First-principles data

Cd4AgAl3 (P4/mmm) by PET-MAD-S 1.6 (machine-learned potential) -> bulk modulus 73 GPa
tellurium trioxide (TeO3) (R-3c), -0.8% uniaxial strain along [0001] by SG4 -> theoretical band gap 1.39 eV; vs measured: unstrained TeO3 (VF3-type rhombohedral (phase I, beta-TeO3), R-3c): band gap = 3.25 eV (powder)
vanadium monoselenide (VSe) (P63/mmc), +2.4% uniaxial strain along [1-100] by r2SCAN meta-GGA (remark: not the ground state) -> density of states within about 0.2 eV of the Fermi level 0.090 states/eV per atom, spin polarisation near the Fermi level 32.78 %, largest spin moment on one atom 2.718 μB, energy relative to the unstrained cell 3.557 meV/atom, uniaxial stress, positive in tension 2.476 GPa
Co3Au3Sn2 (Pm) by HSE06 hybrid DFT -> density of states within about 0.4 eV of the Fermi level 0.279 states/eV per atom, largest spin moment on one atom 1.894 μB
C2N2Te (Cmce) by HSE06+D3 -> volume 22.9 Å³/atom
TiCo5 (F-43m) by SevenNet-l3i5 (machine-learned potential) -> shear modulus (Hill average) 75.20 GPa, Young's modulus (Hill average) 199.8 GPa, elastic constant C11 274.0 GPa, elastic constant C12 153.8 GPa, elastic constant C44 87.33 GPa, Poisson's ratio (Hill average) 0.328
HfPdSb (P-62m) by PBEsol+DMFT -> largest lasting moment of a d shell in the paramagnet 0.000 μB, largest instantaneous moment of a d shell 0.706 μB, mass enhancement of the quasiparticles 1.005
Lu6TaO12 (R-3) by MACE-MPA-0 (machine-learned potential) -> elastic constant C44 68.62 GPa, Poisson's ratio (Hill average) 0.306, longitudinal speed of sound in a polycrystal 5.068 km/s, transverse speed of sound in a polycrystal 2.680 km/s, elastic Debye temperature 380.6 K